compound & space group & case & method & remark & result & experiment \\
\hline
Cs2BiAsO4 & C2 & - & PBE & - & average electron effective mass 0.88 m_e & - \\
V$_6$Na$_3$N$_{11}$ & P4bm & external pressure of 4 GPa & PBEsol & - & relative volume variation -7.023 % & - \\
Na2TaNbO6 & P4/mmm & - & PBE & doubtful & average electron effective mass 0.41 m_e & - \\
Mg3CdZn2O6 & Cm & +2% biaxial strain in the (001) plane, other dimensions held & PBE & - & nearest-neighbor distance averaged over all atoms 2.034 Å; shortest O–X distance (X in the first shell) 1.985 Å; maximum first-shell bond length around oxygen 2.240 Å & - \\
WTeCrMoO$_{12}$ & P4 & - & PBE & doubtful: it includes the strain energy of another functional's geometry & enthalpy of formation -1.52 eV/atom & - \\
WTe3O12 & Pmm2 & - & rVV10 & - & cell volume per atom 12.3 Å3/atom & - \\
NbHf$_3$N$_4$ & R-3m & -3% biaxial (0001) strain at constant perpendicular cell length & WC & doubtful & DOS within ~0.2 eV of E$_F$ 0.337 states/eV per atom & - \\
demicheleite-(I) (BiSI) & - & uniaxial strain ∥ [100]: -3% & r²SCAN+D3(BJ) & - & cell volume per atom 30.6 Å3/atom & unstrained BiSI (Pnma): volume 29.62 Å³/atom (diffraction) \\
HfSi$_3$O$_8$ & P2 & (001) in-plane biaxial strain of +0.75% & PBE & - & average electron effective mass 0.50 m_e & - \\
ZrSe$_2$ & P-3m1 & uniaxial strain ∥ [11-20]: -4.5% & PBE+rVV10L & - & cell volume per atom 24.8 Å3/atom & - \\
Zr$_2$TiSe$_6$ & Immm & - & PBE & - & DOS within ~0.2 eV of E$_F$ 0.574 states/eV per atom; spin polarization P close to the Fermi level 62.25 %; largest on-site spin moment 0.506 μB & - \\
CdB$_2$HfO$_6$ & R-3 & external pressure of 3 GPa & PBEsol & - & a-axis lattice constant 4.886 Å; length of lattice vector c 15.39 Å; density ρ 6.397 g/cc; nearest-neighbor distance averaged over all atoms 1.539 Å; shortest O–X distance (X in the first shell) 1.377 Å; maximum first-shell bond length around oxygen 1.377 Å & - \\
WS2 & P63/mmc & +1.5% biaxial strain in the (0001) plane & HSE06@PBE & - & calculated E$_{gap}$ 1.32 eV & unstrained WS2 (2H, P63/mmc): band gap 1.4 eV (bulk, indirect) \\
Nb5Si3 & P63/mcm & - & PBE & - & a-axis lattice constant 7.565 Å; length of lattice vector c 5.273 Å; density ρ 6.975 g/cc; nearest-neighbor distance averaged over all atoms 2.614 Å & a = 7.505, c = 5.227 Å (Mn5Si3 type, Nowotny phase), density 7.05 g/cm³ (hexagonal, stabilized by carbon, nitrogen and boron) \\
WV$_7$CN$_5$ & Amm2 & - & SevenNet-0 (machine-learned potential) & - & cell volume per atom 10.0 Å3/atom & - \\
Nb$_2$O$_5$ & Pmm2 & (001) in-plane biaxial strain of +4.5% & LDA & - & average electron effective mass 0.53 m_e & Nb2O5 (α): electron mass 4 m_e (oxygen-deficient, n-type, Seebeck effect) \\
Fe4Co & Fmmm & +2% biaxial strain in the (001) plane & PBEsol & - & net magnetic moment μ 2.31 μ_B/atom & - \\
ZnSiP$_2$ & Pmn2$_1$ & - & PBE & - & cell volume per atom 19.5 Å3/atom & - \\
RhCu2Al6 & C2/m & at 10 GPa & PBE & - & calculated E$_{gap}$ 0.00 eV & - \\
Sc4RuZnGa2 & R-3m & - & PBEsol & - & cell volume per atom 17.4 Å3/atom & - \\
nitratine (NaNO$_3$) & R-3c & - & PBE & - & average electron effective mass 2.45 m_e & - \\
t-Se & - & +2% strain along the [0001] axis, no transverse cell relaxation & HSE06@PBE & - & calculated lowest direct band-gap energy E$_{dir}$ 0.871 eV & unstrained Se (P3221): smallest direct gap 1.95 eV (at an unstated temperature) \\
Au3CuSn4 & P2/m & +3% uniaxial strain along [001], other dimensions held & PBEsol+D3(BJ) & - & DOS within ~0.2 eV of E$_F$ 0.348 states/eV per atom & - \\
InLiO$_2$ & I4$_1$/amd & - & PBE & without LO-TO splitting & maximum zone-center phonon frequency (no LO-TO splitting) 525 1/cm & - \\
ordered Cd$_{0.5}$Hg$_{0.5}$S & Pmn2$_1$ & - & PBEsol+D3 & - & cell volume per atom 24.5 Å3/atom & - \\
MoSSe & P-3m1 & - & GFN1-xTB (tight binding) & doubtful: it relaxed to a cell whose proportions differ from the given one's by over 8% & elastic stiffness coefficient c$_{33}$ 72.21 GPa; elastic stiffness coefficient c$_{44}$ 6.61 GPa; Poisson's ratio (Voigt–Reuss–Hill average) 0.294 & - \\
marcasite-type RuP$_2$ & Pnnm & uniaxial strain ∥ [100]: +1% & PBEsol & - & cell volume per atom 14.4 Å3/atom & unstrained RuP2 (Pnnm): volume 14.42 Å³/atom (diffraction) \\
Ge$_5$Si$_2$C & P3m1 & - & PBEsol & - & calculated E$_{gap}$ 0.00 eV & - \\
alpha-B$_6$O & - & uniaxial strain ∥ [0001]: -1.5% & r2SCAN & - & mean lateral strain ε$_{lat}$ 0.104 % & - \\
Al$_2$YScAs$_4$ & I4/mmm & - & LDA & - & calculated E$_{gap}$ 0.00 eV & - \\
NaAs & P4/mmm & - & PBEsol & - & lowest ω$_{opt}$(Γ) (< 0 if imaginary) 138.3 1/cm & - \\
AlMnSr$_2$O$_6$ & P4/mmm & - & SevenNet-l3i5 (machine-learned potential) & - & Voigt–Reuss–Hill shear modulus 73.00 GPa; modulus of elasticity (Hill average) 186.5 GPa; elastic stiffness coefficient c$_{11}$ 231.9 GPa; elastic stiffness coefficient c$_{12}$ 101.3 GPa; elastic stiffness coefficient c$_{13}$ 93.87 GPa; elastic stiffness coefficient c$_{33}$ 215.7 GPa & - \\